Computed values

GeSi2N4 in P2_1/m, -1% (010) biaxial strain
functional: GFN1-xTB (tight binding)
mean electron mass: 1.07 m_e

TiZrN2 in P4/mmm
functional: GGA-PBE
density of states within about 0.2 eV of the Fermi level: 0.426 states/eV per atom
mean Fermi velocity: 7.180 10⁵ m/s
energy relative to the C2/m structure: 23.79 meV/atom

VSe in Cmcm, at 4 GPa
functional: GGA-PBEsol
longest distance from V to its first shell of neighbours: 2.534 Å
change in volume: -4.141 %

cubic BaZrO3 in Pm-3m
functional: GGA-PBEsol
volume: 14.6 Å³/atom
measured: volume 14.73 Å³/atom (diffraction)